Calculated properties

Ni2FeSbO6 in R3, rhombohedral
functional: r²SCAN+U
maximum local magnetic moment: 3.97 μ_B
magnetization: 0.00 T
ferromagnetic stabilization energy relative to the lowest competing magnetic order: -29 meV per magnetic atom

vanadium monoarsenide in P63/mmc, hexagonal
functional: r²SCAN+rVV10
maximum local magnetic moment: 1.53 μ_B
magnetization: 0.00 T
abs((N_↑ − N_↓)/(N_↑ + N_↓)) at E_F: 0.00 %
ferromagnetic stabilization energy relative to the lowest competing magnetic order: -94.4 meV per magnetic atom

Zr27VTe26 in P-6m2, hexagonal
functional: DFT (PBEsol)
remark: the magnetic order is undecided
maximum local magnetic moment: 2.24 μ_B
magnetization: 0.05 T
abs((N_↑ − N_↓)/(N_↑ + N_↓)) at E_F: 29 %
ferromagnetic stabilization energy relative to the lowest competing magnetic order: 0.0 meV per magnetic atom

Li32RuTa31O64 in Amm2, orthorhombic
functional: r2SCAN meta-GGA
remark: the magnetic order is undecided
maximum local magnetic moment: 1.86 μ_B
magnetization: 0.03 T

Li5Ni3Sn2O10 in P1, triclinic
functional: HSE06 hybrid DFT
maximum local magnetic moment: 1.69 μ_B
magnetization: 0.00 T
ferromagnetic stabilization energy relative to the lowest competing magnetic order: -30 meV per magnetic atom

InWO4 in Cmmm
functional: r²SCAN+rVV10
remark: the magnetic order is undecided
maximum local magnetic moment: 0.42 μ_B
magnetization: 0.16 T
ferromagnetic stabilization energy relative to the lowest competing magnetic order: 0.0 meV per magnetic atom

V3MoO6 in C2, monoclinic
functional: HSE06 hybrid DFT
maximum local magnetic moment: 1.50 μ_B
magnetization: 0.00 T
ferromagnetic stabilization energy relative to the lowest competing magnetic order: -78 meV per magnetic atom

nine-layer rhombohedral barium ruthenium trioxide
functional: r2SCAN meta-GGA
remark: the magnetic order is undecided
maximum local magnetic moment: 0.87 μ_B
magnetization: 0.11 T
abs((N_↑ − N_↓)/(N_↑ + N_↓)) at E_F: 93 %
experimental value: BaRuO3 (3C cubic perovskite, Pm-3m): saturation moment per atom = 0.16 μB

MgMnO3 ilmenite
functional: r²SCAN+U
maximum local magnetic moment: 2.64 μ_B
magnetization: 0.72 T
ferromagnetic stabilization energy relative to the lowest competing magnetic order: 2 meV per magnetic atom
experimental value: ordered moment = 2.527 μB (for Mn, 3 K, powder neutron diffraction)

Be15FeO16 in Cm, monoclinic
functional: r2SCAN meta-GGA
remark: the magnetic order is undecided
maximum local magnetic moment: 3.14 μ_B
magnetization: 0.20 T
ferromagnetic stabilization energy relative to the lowest competing magnetic order: 0.0 meV per magnetic atom

PuSb3 in C2/m, monoclinic
functional: r2SCAN meta-GGA
maximum local magnetic moment: 5.16 μ_B
magnetization: 0.00 T
abs((N_↑ − N_↓)/(N_↑ + N_↓)) at E_F: 0.00 %
ferromagnetic stabilization energy relative to the lowest competing magnetic order: -47 meV per magnetic atom

Rb3FeCl5 in I422, tetragonal
functional: r²SCAN+U+rVV10
remark: the magnetic order is undecided
maximum local magnetic moment: 3.48 μ_B
magnetization: 0.00 T
ferromagnetic stabilization energy relative to the lowest competing magnetic order: 0.0 meV per magnetic atom